Simulation summary

Calculations on potassium copper nickel sulfide (KCu2Ni2S3) in Pmm2 (double counting: fixed, bands: r2scan, kelvin: 600) with r2SCAN+DMFT at 600 K with a fixed double counting yield a proportion of states on the magnetic ions at the poorer edge of the DMFT band gap, defined as 0 if the gap is absent or set by a broad band of 0.00 %.
With r2SCAN+rVV10, we obtain for Cu2CoGeAs3 in Pc a magnetic moment of 0.0 μB per atom.
With r²SCAN, we obtain for VAsO5 (100) in P1 (remark: perhaps lowered by a distortion) a specific surface energy of 0.3 J/m².
With r²SCAN, we obtain for manganese iron sulfide (Mn2FeS3) in P63/mcm a volume of 16 Å³/atom.
Calculations on BaSr2MoSe6 in P1 with r²SCAN yield an enthalpy of formation of -1.6 eV per atom.
Calculations on the (010) surface of K2Ba3Ta2Re2O13 in Cmcm with r²SCAN yield a specific surface energy of 0.5 J/m².
With r2SCAN+rVV10, we obtain for ScPS4 in Pnna a volume of 24 Å³/atom.
Calculations on aluminum titanium selenide (AlTiSe3) in P21/m with r2SCAN+rVV10 yield an enthalpy of formation of -1.2 eV per atom.
With r²SCAN, we obtain for AgAsSe2 in R-3m a mass per unit volume of 6.60 g/cm^3, an energy above the lowest-energy combination of other phases of 69 meV per atom and a cohesive energy of 2.78 eV per atom.
With HSE06, we obtain for orthorhombic SiS2 in Ibam a theoretical energy band gap of 4.0 eV.
With B3LYP, we obtain for Ca3TbAlTi3O12 in Ia-3 an enthalpy of formation of -3.5 eV per atom.
With r²SCAN, we obtain for the Mg-In compound Mg2In in Cmmm an enthalpy of formation of -0.1 eV per atom.
With r²SCAN, we obtain for Si3O4 in P-1 a volume of 16 Å³/atom.
Calculations on W6Hf3Si10O35 in C2 with r2SCAN+U yield a volume of 12 Å³/atom.
With r2SCAN+U, we obtain for TiCrSiO5 in C2/c a mass per unit volume of 3.84 g/cm^3.
Calculations on NbP2Se7 in Pmc21 with r2SCAN+rVV10 yield an enthalpy of formation of -0.4 eV per atom.
With r²SCAN, we obtain for BaAlO4 in P1 (remark: the magnetic order is undecided) a highest magnetic moment on any atom of 0.40 Bohr magnetons and a magnetisation μ0M of 0.06 T.
Calculations on vanadium tungsten nitride (VWN3) in Fddd with r²SCAN (remark: the magnetic order is undecided) yield a magnetic moment of 0.0 μB per atom.
Calculations on the (10-10) surface of Hf2TaC2N in P63/mmc with r²SCAN yield a work function Φ of 3.3 eV.
With r²SCAN, we obtain for the Fe-Ru-Pd compound FeRu2Pd in P-6m2 a ΔE = E(FM) − E(lowest order, noncollinear included) of 135 meV per magnetic atom.
Calculations on AuYBaTe2Se in Cmcm with r2SCAN+rVV10 yield a magnetic moment of 0.0 μB per atom.
With G0W0@r2SCAN, we obtain for BeMg2Si3N6 in Pna21 a theoretical direct–fundamental quasiparticle gap difference (G₀W₀, electron–hole interaction neglected) of 0.46 eV.
As measured, Mg2GeO4 (Fd-3m) has a volume of 10.01 Å³/atom (diffraction). With r2SCAN+U, we obtain for Mg2GeO4 in Cmmm (no spin) a volume of 10 Å³/atom.
Calculations on Ba5B3O9Br in C2221 with r²SCAN yield a volume of 18 Å³/atom.